r²SCAN+rVV10 predicts that orthorhombic Sc3SbTe2 [Immm] has a cell volume per atom of 25.2 Å^3/atom.

r²SCAN+rVV10 predicts that triclinic magnesium hexafluoroantimonate [P-1] has a cell volume per atom of 12.7 Å^3/atom.

r²SCAN+U predicts that Ni4Nb2O9 [Pbcn] has a cell volume per atom of 10.6 Å^3/atom. As measured, it has a volume of 10.57 Å³/atom (diffraction).

r²SCAN predicts that pseudocubic Si3P4 [P-43m] has a cell volume per atom of 18.8 Å^3/atom.

r²SCAN predicts that SrCu2GeS4 [P3221] has a cell volume per atom of 20.7 Å^3/atom. Measurements on SrCu2GeS4 (P32) find a volume of 20.81 Å³/atom (diffraction).

r²SCAN predicts that orthorhombic barium hexafluorohafnate [Cmme] has a cell volume per atom of 14.8 Å^3/atom.

r²SCAN+rVV10 predicts that orthorhombic europium(II) chloride [Pnma] has a cell volume per atom of 24.5 Å^3/atom.

r²SCAN+rVV10 gives orthorhombic MnScInSe3 [Cmcm] a cell volume per atom of 24.1 Å^3/atom.

r²SCAN gives cubic TaIr7 [Fm-3m] a cell volume per atom of 14.5 Å^3/atom.

r²SCAN gives orthorhombic Ba2BN2F [Pnma] a cell volume per atom of 19.5 Å^3/atom.

r²SCAN+rVV10 predicts that rhombohedral TlSmS2 [R-3m] has a cell volume per atom of 26.8 Å^3/atom.

r²SCAN+rVV10 predicts that tetragonal silver antimony telluride [P4/mmm] has a cell volume per atom of 27.7 Å^3/atom. When AgSbTe2 (P4/mmm) is measured, the volume is 27.91 Å³/atom (293 K, diffraction).

r²SCAN predicts that α-lithium boron nitride has a cell volume per atom of 9.3 Å^3/atom. Experiment gives it a volume of 9.45 Å³/atom (diffraction).

r²SCAN gives monoclinic Ti3SnO8 [P2] a cell volume per atom of 10.7 Å^3/atom.

r²SCAN predicts that K2Zn2Be2Si3O11 [Imma] has a cell volume per atom of 12.2 Å^3/atom. When it is measured, the volume is 12.18 Å³/atom (diffraction).

r²SCAN+rVV10 predicts that monoclinic Sn5Se7 [C2/m] has a cell volume per atom of 26.7 Å^3/atom.